Simulation summary

Calculations on the (1 0 0) surface of CaTiIr2Ge (space group I-4m2) (4.0 Å thin film) with mBEEF yield a density of electronic states g(E) within roughly 0.2 eV on either side of the Fermi level of 0.863 states/eV per atom.

With DFT (LDA), we obtain for the (0 0 1) surface of VNbO4 (space group P2/c) (10.0 Å thin film) (remark: doubtful: it includes the strain energy of another functional's geometry) an E_surf of 1.6 J/m².

With DFT (LDA), we obtain for the (010) surface of K2W2O7 (space group P21/c) (13.7 Å film) an E_surf of 0.3 J/m².

Calculations on Ti8PbO9 (space group R3m) (pair in the far arrangement) with DFT-HSE06 yield a density of electronic states g(E) within roughly 0.4 eV on either side of the Fermi level of 0.206 states/eV per atom.

Calculations on a neutral Sn vacancy in SnGeTe3 (space group P-31m) (30-atom cell, from the pure elements) with DFT (LDA) yield a formation energy of 1.7 eV.

With DFT-HSE06, we obtain for a cadmium-on-indium substitution (Cd_In) (site 3 of 3) in InAlPSb (space group Pmm2) (1/6 substitution) a theoretical maximum gap around the Fermi energy of 0.507 eV and a theoretical HOMO-LUMO gap of 0.000 eV.

Calculations on BeZnS2 (space group I-42d) with PET-OMat-S+D3(BJ) (machine-learned potential) yield a Voigt–Reuss–Hill shear modulus of 48.29 GPa, a VRH-averaged elastic modulus E of 122.3 GPa, an elastic stiffness c11 of 133.7 GPa, an elastic stiffness c12 of 67.96 GPa, an elastic stiffness c13 of 65.37 GPa and an elastic stiffness c33 of 123.0 GPa.

With r²SCAN+D4+SOC, we obtain for a neutral Sb vacancy (next to 1 Al and 3 In) in In4Al4As5Sb3 (space group Cm) (32-atom cell) a theoretical HOMO-LUMO gap of 0.000 eV.

Calculations on a bromine-on-selenium substitution (Br_Se) (3-fold site) in a sheet of diarsenic triselenide (1/27 substitution) with DFT-r2SCAN yield an a of 3.821 Å, a thickness t measured between outermost atomic centres of 6.921 Å, a mean dopant-site bond length (CN = 3) of 3.021 Å and a relative change in area per atom of 2.528 %.

With DFT-r2SCAN, we obtain for the (1 0 0) surface of W2Al5 (space group P4/mbm) (18.2 Å thin film) a density of electronic states g(E) within roughly 0.2 eV on either side of the Fermi level of 0.431 states/eV per atom.

With DFT-r2SCAN, we obtain for the (10-10) surface of ThNiAl (space group P-62m) (18.0 Å film) a vacuum work function of 2.9 eV.

In the lab, Sr2CoReO6 (I4/m) shows a volume of 12.30 Å³/atom (diffraction). With DFT-r2SCAN, we obtain for Sr2CoReO6 (space group P21/c) (remark: not the ground state) a mean atomic volume of 12 A^3/atom.

With DFT-r2SCAN, we obtain for In substituting for Sn (site 2 of 4) in SnGe2 (space group Pmm2) (1 in 8) an a of 4.150 Å, a length of lattice vector b of 4.239 Å, a unit-cell parameter c of 18.23 Å, a mean dopant-site bond length (CN = 4) of 2.708 Å and a change in average atomic volume of -0.284 %.

With DFT-r2SCAN, we obtain for a cobalt-on-boron substitution (Co_B) (site 4 of 4) in beta-B3Si (1/48 substitution) (remark: doubtful: the cell isn't fully relaxed) a substitutional energy of 2.6 eV.

Calculations on the (1 0 0) surface of W2Co (space group I4/mcm) (11.8 Å thin film) with SevenNet-l3i5 (machine-learned potential) yield an E_surf of 3.9 J/m².

Calculations on a neutral Co vacancy (site 2 of 2) in IrRhCo2 (space group I-4m2) (36-atom cell) with PBEsol+DMFT yield a largest screened d-shell local moment in the paramagnetic phase of 0.689 Bohr magnetons and a maximum instantaneous local moment of a d shell of 1.635 Bohr magnetons.